Calculated properties

compound, symmetry, system, theory, remark, result, lab value
MgAu2Ga, P6_3/mmc, -, DFT (PBEsol), -, volume per atom 18.0 Å³ per atom, "volume = 17.91 Å³/atom (297 K, diffraction)"
α-P3N5, C2/c, -, PET-MAD-S 1.6 (machine-learned potential), -, formation energy per atom -0.44 eV per atom, P3N5 (phase not stated): formation enthalpy = -71.4 kcal/mol (298 K)
PbPr2Sc2O7, I4/mmm, -, DFT (PBEsol), -, volume per atom 13.7 Å³ per atom, -
Rb5AgAs2, R-3m, -, WC, without LO-TO splitting, ω_max(Γ) 209 cm⁻¹, -
Rb4CuAgP2, Cm, -, DFT (PBEsol), -, formation energy per atom -0.29 eV per atom, -
AuCuCl6, R-3, -, SevenNet-l3i5 (machine-learned potential), without LO-TO splitting, ω_max(Γ) 274 cm⁻¹, -
Sc5Pt4Li, P4/mmm, biaxially strained by -0.8% in the (001) plane, r2SCAN meta-GGA, -, unit-cell parameter a 3.346 Å; unit-cell edge length c 16.19 Å; ρ_calc 9.272 g/cm^3; average nearest-neighbor distance 2.840 Å; minimum first-shell distance around Li 2.988 Å; distance from Li to its farthest first-shell neighbor 3.346 Å, -
ZrNbFe2P2, Pmn2_1, under +3% shear between [001] and [010], DFT (PBEsol), "doubtful: the average over energy may be far from the value at the Fermi level itself, and can even change the other way", DOS near E_F (about ±0.4 eV) 0.650 states/eV per atom, -
CsUAgSe3, Cmcm, -, r2SCAN meta-GGA, -, maximum local spin moment 2.107 μB, -
Al5As3Se3, Pmm2, at 1.5 GPa, DD-r2SCANH, -, theoretical lowest direct bandgap 2.290 eV, -
VMoSiC3, P3m1, -, PET-OMat-S (machine-learned potential), -, elastic tensor component C44 34.20 GPa; ν (Hill average) 0.372; polycrystalline longitudinal sound velocity 7.409 km/s; transverse acoustic velocity v_T in polycrystalline form 3.348 km/s; Debye temperature from elastic constants 496.5 K, -
B2 ZnY, Pm-3m, -, rev-vdW-DF2, -, DOS near E_F (about ±0.2 eV) 1.153 states/eV per atom; average Fermi velocity 2.923 10⁵ m/s; Hill-averaged shear modulus G_H 33.54 GPa; aggregate Young's modulus Y (VRH) 85.60 GPa; elastic tensor component C11 93.05 GPa; elastic tensor component C12 48.99 GPa, "C11 = 94 GPa, C12 = 46.5 GPa (single crystal, single-crystal measurement)"
SrCaPdNiAs4, P1, uniaxial strain ε = +0.5% along [100], r2SCAN meta-GGA, -, distance from Ca to its farthest first-shell neighbor 3.492 Å; average Poisson strain -0.173 %, -
Ti2Nb2C3, C2/m, at the lattice parameters of W2Nb2C3, r2SCAN meta-GGA, -, average nearest-neighbor distance 2.131 Å; average distance from the Ti site to its 5 nearest neighbors 2.163 Å, -
SRO, P6_3mc, at 15 GPa, DFT (PBEsol), -, DOS near E_F (about ±0.2 eV) 0.660 states/eV per atom, -
2H-LiTaS2, P63/mmc, -, r2SCAN meta-GGA, -, hole effective mass m_h* harmonically averaged over directions 0.559 mₑ, -